formula & space group & functional & remark & result & experimental value \\
\hline
BeF2 & P6222 & r²SCAN & - & lattice constant a 4.864 Å; lattice constant c 5.335 Å; density 2.143 g/cm³; mean distance to the nearest neighbour 1.545 Å; shortest distance between two atoms 1.545 Å & a = 4.9, c = 5.38 Å (diffraction); BeF2 (amorphous, vitreous): density 2 g/cm³ \\
rhombohedral CuMnSe2 & R-3m & PBE & - & magnetic moment 1.00 μB/atom & - \\
Ag3In2BiO6 & C2/m & SevenNet-0 (machine-learned potential) & - & shear modulus (Hill average) 19.85 GPa; Young's modulus (Hill average) 55.60 GPa; highest zone-centre vibration of the computed cell 512.0 cm⁻¹; Poisson's ratio (Hill average) 0.401; longitudinal speed of sound in a polycrystal 4.073 km/s; transverse speed of sound in a polycrystal 1.657 km/s & - \\
monoclinic In17RuP12As6 & Cm & PBEsol & doubtful & largest spin moment on one atom 0.066 μB & - \\